Simulation summary

(11-20) B2NP surface (space group R3m), 7.2 Å film; HSE06; computed minimum vertical band gap: 1.766 eV
(110) zinc-blende magnesium selenide surface, 8.4 Å film; HSE06@PBE; computed minimum vertical band gap: 3.741 eV [expt.: bulk MgSe (zinc blende, F-43m): band gap 4.05 eV (300 K)]
(11-20) Li4NCl surface (space group R-3m), 5.4 Å film; r²SCAN; computed minimum vertical band gap: 1.753 eV
calcium metavanadate (CaV2O6) (space group C2/m); r²SCAN; computed minimum vertical band gap: 3.119 eV
orthorhombic germanium selenide, ultrathin sheet, 4 layers; r²SCAN; computed minimum vertical band gap: 1.141 eV [expt.: GeSe (Pnma): smallest direct gap 1.52 eV (nanostructure, 4 layers, diffuse reflectance)]
SnGeSeTe (space group P21/m), sheet, 4 layers; GLLB-SC; computed minimum vertical band gap: 1.103 eV
diamond (carbon), (111) facet, 16.5 Å film, hydrogen-capped; non-SCC DFTB+LJ (tight binding); computed minimum vertical band gap: 7.848 eV [expt.: bulk C (diamond, Fd-3m): smallest direct gap 7.3 eV (Γ25'v to Γ15c)]
chalcopyrite CuInSe2 (space group I-42d), (110) surface, 8.3 Å film; PBE; computed minimum vertical band gap: 0.595 eV [expt.: bulk CuInSe2 (chalcopyrite, I-42d): band gap 1.04 eV (300 K)]
boron nitride (BN) (space group P-6m2), ultrathin sheet, 2 layers; PBEsol; computed minimum vertical band gap: 4.453 eV [expt.: BN (hexagonal (layered), P63/mmc): smallest direct gap 6.42 eV (film, 300 K, photocurrent excitation spectroscopy)]
(11-20) hexagonal lithium phosphide surface (space group P6_3/mmc), 6.3 Å film; PBE; computed minimum vertical band gap: 0.989 eV
platinum disulfide (PtS2) (space group P-3m1), ultrathin sheet, 2 layers; HSEsol; computed minimum vertical band gap: 1.860 eV
(100) BaZnAsF surface (space group P4/nmm), 4.2 Å film; PBEsol; computed minimum vertical band gap: 1.050 eV